First-principles data

NaLi10Ca4NbSi4S20 in C2, No. 5, (0 0 1) surface plane by r2SCAN+rVV10 (remark: a learned potential puts a cut that couldn't be used 0.07 J/m² lower) -> semilocal EA 4.97 eV, ionisation potential from a semi-local functional 6.71 eV
Na3SeS2 in P-62m by r2SCAN+rVV10 -> density 2.55 g/cm³, E_compound − E_competing phases 19 meV per atom, cohesive energy 3.03 eV/atom
MgAl2Se4 in I-4, No. 82 by r2SCAN+rVV10 -> incompressibility 40 GPa
Zn15Ni13Co2O30(OH)2 in Cm by r2SCAN+U -> largest atomic magnetic moment 1.69 Bohr magnetons, Js 0.04 T, energy by which FM order is favored over the best competing order -6 meV per magnetic atom
AgZnGaTe3 in Cm, No. 8, H_i by the study of a defect (r2SCAN+rVV10, against HSE06's band edges) -> ΔHf of the defect at EF = E_VBM + Eg/2 in its most favorable growth limit 1.79 eV
Na2Ba9Sn3O4 in Cmmm by r2SCAN+rVV10 -> ΔHf -1.62 eV/atom
Li8Cd2As2Se3 in R-3m by DD-RSH-CAM with spin-orbit coupling -> calculated lowest direct band-to-band transition energy minus band gap in DD-RSH-CAM 0.00 eV
Ni2B in Cmce, No. 64, (3 1 0) surface plane, ISPIN = 1 by r²SCAN -> surface energy γ 2.44 J/m2
Hf3Sn2B3 in P-6m2, No. 187 by GGA-PBEsol -> total magnetic moment per atom 0.00 μB per atom
Hf3TiN4 in R-3m, No. 166 by r²SCAN -> mean atomic volume 11.1 Å3/atom
Co2GaGe in Fm-3m, No. 225, (1 1 0) surface plane, slab: large by RPBE -> hydrogen adsorption energy calculated with the RPBE functional -0.04 eV, chlorine adsorption energy calculated with the RPBE functional -0.37 eV, RPBE adsorption energy difference E_ads(H) − E_ads(Cl) 0.33 eV
NiPt4 in C2/m, No. 12 by r²SCAN -> modulus of rigidity 82 GPa, elastic modulus (E) 222 GPa
Zr5TiNi6SiAs5 in P21/m by r²SCAN -> calculated band-gap energy 0.00 eV
MgBe3Te4 in Pmc21, No. 26 by HSE -> calculated band-gap energy 2.92 eV
WMoO6 in P21/m, No. 11 by r2SCAN+rVV10 -> modulus of rigidity 55 GPa, elastic modulus (E) 130 GPa
HfZr3Fe6Al2 in Cm, No. 8 by r²SCAN -> modulus of rigidity 79 GPa, elastic modulus (E) 197 GPa
Sc2AsTe in R-3m by r²SCAN -> mean atomic volume 22.9 Å3/atom
FeCoAl2 in I4/mmm, No. 139, (2 1 3) surface plane by r²SCAN -> surface energy γ 2.33 J/m2
PdOsSbTe3 in P21, No. 4, (0 0 1) surface plane by r²SCAN -> surface energy γ 0.48 J/m2
MgCoGa4 in Pmma, No. 51 by r2SCAN+rVV10 -> mean atomic volume 15.6 Å3/atom
CdZn3SeS3 in Cm, No. 8 by r²SCAN -> modulus of rigidity 28 GPa, elastic modulus (E) 75 GPa
NaLi11Cu5AgSn6 in P3m1, No. 156 by r²SCAN -> modulus of rigidity 31 GPa, elastic modulus (E) 79 GPa
KNa11BiNb3O16 in Cm, No. 8, (2 0 -1) surface plane by r²SCAN -> surface energy γ 0.50 J/m2
RhTe2 in C2/m by r2SCAN+rVV10 -> mean atomic volume 23.7 Å3/atom [observed: RhTe2 (Pa-3): volume 22.27 Å³/atom (diffraction)]